DFT results

- B2 AgLi: r²SCAN volume per atom 15.6 Å3/atom; vs experiment: volume = 15.90 Å³/atom (diffraction)
- Mg2Co3Ni3C2 (Pmmm): PET-OMat-S (machine-learned potential) polycrystalline shear modulus in the Voigt-Reuss-Hill approximation 83.93 GPa, Hill-averaged Young's modulus 218.7 GPa, Hill-averaged Poisson ratio 0.303, polycrystalline longitudinal sound velocity 6.754 km s⁻¹, v_t (polycrystal) 3.590 km s⁻¹, elastic-constant Debye temperature T_D 539.5 K
- AsSSe2Tl3 (Cm), (001)-plane biaxial strain: +2.25%: rSCAN ΔE vs. the undeformed cell 1.414 meV/atom, mean biaxial stress (tension positive) 0.393 GPa
- GaMn3 (Pm-3n): r²SCAN average DOS within approximately ±0.2 eV of the Fermi level 0.424 states/eV per atom, spin polarization P close to the Fermi level -12.00 %, largest local spin magnetic moment μ_spin 3.766 μB; vs experiment: GaMn3 (I4/mmm): ordered moment = 3 μB (powder, for Mn, neutron diffraction)
- AgLiS6Ta2 (Cmmm): r²SCAN largest Ta–ligand distance in the first coordination shell 2.443 Å
- GaIn2N3 (P-3m1), with the lattice vectors of AlIn2N3: PET-OMAD-S (machine-learned potential) incompressibility 211 GPa
- Hf3NbO8 (P-4m2): CHGNet 0.3.0 (machine-learned potential) (remark: without LO-TO splitting) highest Γ-point phonon frequency 628 1/cm
- BiSbTe3 (P2/m): PBE+D3(BJ) shortest Te–neighbor distance in the first coordination shell 2.991 Å, largest Te–ligand distance in the first coordination shell 3.212 Å
- tetragonal BaTiO3 (P4mm): GGA-PBEsol lattice constant a 3.963 Å, c-axis lattice parameter 4.061 Å, calculated density 6.072 g/cm3, mean nearest-neighbour distance 2.086 Å, shortest Ti–neighbor distance in the first coordination shell 1.838 Å, largest Ti–ligand distance in the first coordination shell 2.223 Å; vs experiment: a = 3.98, c = 4.01 Å (tetragonal perovskite, 298 K), density = 6 g/cm³ (300 K)
- aluminium phosphate (I-4), ε = +2.4% along [110], all other strain components zero: AM05 lowest zone-center optical phonon frequency (negative if imaginary) 128.6 1/cm
- beta-CdH2O2: vdW-DF-C09 volume per atom 9.5 Å3/atom; vs experiment: CdH2O2 (Cm): volume = 9.85 Å³/atom (diffraction)
- Ba2FeO6Sn (P4/mmm), uniaxial [001] strain of -2.25%: GGA-PBEsol mean transverse strain ε_trans 0.605 %
- NiCoO2 (R-3m): GGA-PBE mean Fermi velocity ⟨v_F⟩ 2.553 10⁵ m/s
- SrCeO3 (P3m1), -3% biaxial strain in the (0001) plane: PBE+U ΔE vs. the undeformed cell 22.25 meV/atom, mean biaxial stress (tension positive) -7.881 GPa
- ordered Zr0.75Hf0.25S2 (P-4m2): GGA-PBE (remark: doubtful: it includes the strain energy of another functional's geometry) formation energy from the elements -1.32 eV/atom
- hafnium ditelluride (P-3m1), +2% biaxial strain parallel to (0001), zero out-of-plane strain: rev-vdW-DF2 lowest zone-center optical phonon frequency (negative if imaginary) 91.55 1/cm